First-principles data

Calculations on indium vanadate (InVO4) [Cmcm, no. 63] with DFT (LDA) yield an isotropic shear modulus of 43.5 GPa, an isotropic Young's modulus of 112 GPa, an isotropic Poisson's ratio of 0.284, an elastic constant C11 of 214 GPa, an elastic constant C12 of 69.5 GPa and an elastic constant C13 of 81.6 GPa.

In the lab, CaSnSiO5 (C2/c) shows a static permittivity of 11.4 (polycrystal, microwave dielectric measurement). Calculations on CaSnSiO5 [C2/c] with RPBE yield a static dielectric constant of 17.6.

Experimentally, Mg2Si (Fm-3m) has a volume of 21.22 Å³/atom (diffraction). With PET-OMATPES (a learned potential that was trained on r2SCAN), at its own relaxed structure and not DFT's, we obtain for Mg2Si [Fm-3m] a volume of 21.2 Å³/atom.

In experiments on Bi4Ge3O12 (I-43d), the refractive index is 2.11 (cubic, single crystal). With DFT (LDA), we obtain for bismuth germanate (Bi4Ge3O12) [I-43d, no. 220] (remark: of the electrons alone, at long wavelengths) a refractive index of 2.17 and a birefringence of 0.000.

Experiment gives FeSO4 (Pnma) a volume of 11.81 Å³/atom (293 K, diffraction). Calculations on β-ferrous sulfate with r2SCAN+rVV10 yield a volume of 11.6 Å³/atom.

Calculations on wolframite-type indium tantalate with r2SCANh yield a formation energy of -2.65 eV/atom.

Calculations on Heusler Rh2CuSn with optB86b-vdW yield a formation energy of -0.34 eV/atom.

When CuAl2O4 (Fd-3m) is measured, a = 8.083 Å (X-ray diffraction). Calculations on copper aluminate spinel with optB88-vdW yield a lattice constant a of 8.139 Å.

In experiments on SnS2 (P-3m1), the refractive index is 2.16 (at 589 nm, least principal value) and the size of the birefringence is 0.69 (CdI2 type, single crystal, at 690 nm). With PBE+D3, we obtain for 2H-tin disulfide (remark: of the electrons alone, at long wavelengths) a refractive index of 2.85 and a birefringence of 0.360.

As measured, LiGaS2 (Pna21) has a = 6.519, b = 7.872, c = 6.238 Å (diffraction, on the paper's own axes). With r2SCAN0, we obtain for lithium thiogallate (LiGaS2) [Pna2_1, no. 33] a lattice constant a of 6.526 Å, a lattice constant b of 7.864 Å and a lattice constant c of 6.215 Å.

Calculations on NaH3Se2O6 [P21/c] with rVV10 yield a volume of 11.8 Å³/atom.

In the lab, HfB2O5 (P21/c) shows a bulk modulus of 223 GPa (single crystal, synchrotron single-crystal X-ray diffraction in a diamond anvil cell). Calculations on HfB2O5 [P2_1/c, no. 14] with vdW-DF-cx yield a bulk modulus of 232 GPa.

Measurements on ZnSe (F-43m) find a bulk modulus of 59.5 GPa. With vdW-DF-cx, we obtain for zinc selenide (ZnSe) a bulk modulus of 62 GPa.

In the lab, AgInTe2 (I-42d) shows a volume of 33.02 Å³/atom (diffraction). Calculations on chalcopyrite silver indium telluride with DFT (LDA) yield a volume of 31.9 Å³/atom.

As measured, Cu3Au (Pm-3m) has a C11 of 190.7 GPa (fcc, single crystal, ordered) and a C12 of 138.3 GPa (single crystal). As measured, Cu3Au (fcc, Fm-3m) has a Young's modulus of 114.74 GPa (polycrystal). With vdW-DF3-opt2, we obtain for L12 Cu3Au [Pm-3m, no. 221] an isotropic shear modulus of 47.8 GPa, an isotropic Young's modulus of 130 GPa, an isotropic Poisson's ratio of 0.357, an elastic constant C11 of 189 GPa, an elastic constant C12 of 132 GPa and an elastic constant C13 of 132 GPa.

Measurements on AuI (P42/ncm) find a formation enthalpy of 0 eV/atom (298 K). Calculations on gold(I) iodide (AuI) [P4_2/ncm, no. 138] with PBE+D3 yield a formation energy of 0.04 eV/atom.